formula & symmetry & experimental value & functional & K_0 [GPa] \\
\hline
orthorhombic iron diselenide & - & bulk modulus = 121.6 GPa (marcasite-type orthorhombic, single crystal, 300 K, single-crystal X-ray microdiffraction in diamond anvil cell) & revTPSS & 129 \\
beta-silver iodide & P6₃mc, #186 & bulk modulus = 24 GPa (B4, 295 K) & vdW-DF2 & 22 \\
K2Ca(CO3)2 & R-3m & bulk modulus = 46.9 GPa (single crystal, 295 K, single-crystal and powder synchrotron XRD in a diamond anvil cell) & optB88-vdW & 54 \\
manganese metasilicate clinopyroxene & - & bulk modulus = 102 GPa (clinopyroxene P21/c) & B3LYP, Reuss's bound, as under hydrostatic pressure & 60 \\
diopside (calcium magnesium metasilicate) & - & bulk modulus = 113 GPa (clinopyroxene, elasticity measurement) & AM05, Reuss's bound, as under hydrostatic pressure & 94 \\
dysprosium vanadate & I4₁/amd, #141 & bulk modulus = 118 GPa (powder, high-pressure X-ray diffraction in boron nitride) & BLYP & 122 \\
rock salt rubidium bromide & - & bulk modulus = 13 GPa (polycrystal, 298 K) & optB88-vdW & 16 \\
half-Heusler HfCoSb & F-43m & - & PBE+U & 142 \\
KAl₃(SO₄)₂(OH)₆ & R3̄m, #166 & - & rev-vdW-DF2, Reuss's bound, as under hydrostatic pressure & 58 \\
perovskite NaOsO₃ & - & bulk modulus = 152 GPa (orthorhombic perovskite, synchrotron XRD compression to 41 GPa) & r2SCANh & 173 \\
B2 MgAg & Pm-3m & bulk modulus = 66 GPa & PET-MAD, Reuss's bound at 300 K, on a structure that the potential relaxed and DFT didn't & 61 \\
B1 lead selenide & - & bulk modulus = 54.1 GPa & r2SCAN+rVV10 & 54 \\